When ZrSn₂Ge₃Se₁₂ in P1 is calculated with MACE-MPA-0 (machine-learned potential) (remark: without LO-TO splitting), the top optical phonon is 260 cm-1.

When Zn₄Al₆Sr in P-6m2 is calculated with HISS (remark: doubtful), the density of states within about 0.4 eV of the Fermi level is 0.289 states/eV per atom.

We ran MACE-MPA-0 (machine-learned potential) on InCo₃Mn₂ in P-3m1 and found that its shear modulus (Hill average) is 76.71 GPa, its Young's modulus (Hill average) is 197.4 GPa, its elastic constant C11 is 284.8 GPa, its elastic constant C12 is 98.59 GPa, its elastic constant C13 is 81.02 GPa and its elastic constant C33 is 297.2 GPa.

We ran MACE-MPA-0 (machine-learned potential) on SnIn₂O in P6₃/mmc and found that its shear modulus (Hill average) is 10.17 GPa, its Young's modulus (Hill average) is 28.61 GPa, its elastic constant C11 is 63.11 GPa, its elastic constant C12 is 46.64 GPa, its elastic constant C13 is 39.05 GPa and its elastic constant C33 is 87.55 GPa.

We ran MS0 on Ag3PO4 in P-43m and found that its volume is 14.5 Å³/atom. Experiment gives Ag3PO4 (P-43n) a volume of 13.68 Å³/atom (diffraction).

When CdPb₄S₃Se₂ in R3m (biaxially strained by +0.75% in the (11-20) plane) is calculated with HSE06, the calculated smallest direct gap is 1.022 eV, the energy relative to the unstrained cell is 0.634 meV/atom and the mean in-plane stress, positive in tension is 0.567 GPa.

When ThOI2 in R3m is calculated with rev-vdW-DF2, the lattice constant a is 4.034 Å, the lattice constant c is 24.44 Å, the density is 7.260 g/cm³ and the mean distance to the nearest neighbour is 2.825 Å.

We ran BLYP+D3 on CaSr₂NP in Imma and found that its volume is 24.3 Å³/atom.

When Mo₂TaZrS₈ in Pmm2 (biaxially strained by +2% in the (010) plane) is calculated with r2SCAN, the density of states within about 0.4 eV of the Fermi level is 0.494 states/eV per atom.

We ran WC on Cr₅CuSe₈ in F-43m (biaxially strained by -2.4% in the (001) plane) and found that its density of states within about 0.4 eV of the Fermi level is 0.291 states/eV per atom, its spin polarisation near the Fermi level is 93.62 % and its largest spin moment on one atom is 3.450 μB.

We ran HSE06 on AgFeO₄ in I-4 (biaxially strained by +0.8% in the (100) plane) and found that its largest spin moment on one atom is 1.454 μB.

We ran r2SCAN on BiIn₅Se₄ in Immm and found that its volume is 26.4 Å³/atom.